Within MACE-MPA-0 (machine-learned potential), Fe9SnSi2 (space group #71) is found to have a volume of 12 Å³ per atom.
CsCaCuSe2 (space group Cmme) was studied in r2SCAN, where its volume equals 34 Å³ per atom.
Mg2BN2Br (space group #15) (pressurized to 4 GPa) was studied in LAK, where its volume equals 15 Å³ per atom.
Within HSE06, Sr2Au3Ge (space group #166) ((0001) in-plane biaxial strain of +1.5%) is found to have a volume of 23 Å³ per atom.
K3AuO2 (space group #72) was studied in r2SCAN, where its volume equals 20 Å³ per atom.
SrCa5Te6 (space group #12) was studied in HSE06, where its volume equals 33 Å³ per atom.
Within r2SCAN+SOC, Ti3C2Ge MAX phase ((0001) in-plane biaxial strain of +0.8%) is found to have a volume of 12 Å³ per atom.
MgZn7S5Se3 (space group #156) was studied in PET-OMat-S+D3(BJ) (machine-learned potential), where its volume equals 21 Å³ per atom.
Ru2Ga3 (space group #139) was studied in MACE-MPA-0 (machine-learned potential), where its volume equals 14 Å³ per atom.
Within PET-OMAD-S (machine-learned potential), ordered WGe0.5Si1.5 (space group #123) is found to have a volume of 14 Å³ per atom.
Rh4Sn7Pb (space group #215) was studied in r2SCAN, where its volume equals 22 Å³ per atom.
Within HSE06, K2FeGeTe4 (space group #121) (remark: doubtful: the cell isn't fully relaxed) is found to have a volume of 33 Å³ per atom.
In the lab, Cd2Ta2O7 (Fd-3m) shows a volume of 12.71 Å³/atom (diffraction). Within r2SCAN+D3(BJ)-ATM, Cd2Ta2O7 (space group Fd-3m) is found to have a volume of 13 Å³ per atom.
Within HISS, Ba2Mg3Ge (space group #166) is found to have a volume of 30 Å³ per atom.
La2AuSi3 (space group #187) was studied in PBEsol, where its volume equals 22 Å³ per atom.
CaHgSe2 (space group #166) was studied in AM05, where its volume equals 25 Å³ per atom.
Ba2TiPdO6 (space group Fm-3m) was studied in BEEF-vdW, where its volume equals 13 Å³ per atom.
In2PdNi (space group #123) was studied in r2SCAN, where its volume equals 16 Å³ per atom.
Within r2SCAN, CsK2TlF4 (space group Cm) is found to have a volume of 22 Å³ per atom.
Within HSEsol+SOC, HfNiSi4 (space group C2/m) is found to have a volume of 15 Å³ per atom.
Within MACE-MPA-0 (machine-learned potential), TlInRuH6 (space group #149) is found to have a volume of 13 Å³ per atom.
Within GAM, niobium gallium carbide MAX phase (space group #194) is found to have a volume of 14 Å³ per atom.
As measured, InTaO4 (P2/c) has a volume of 11.98 Å³/atom (diffraction). Within LDA, wolframite InTaO4 (space group P2/c) is found to have a volume of 12 Å³ per atom.
Within PET-MAD-S 1.6 (machine-learned potential), BAl2N3 (space group #9) ((100) in-plane biaxial strain of +2%) is found to have a volume of 9 Å³ per atom.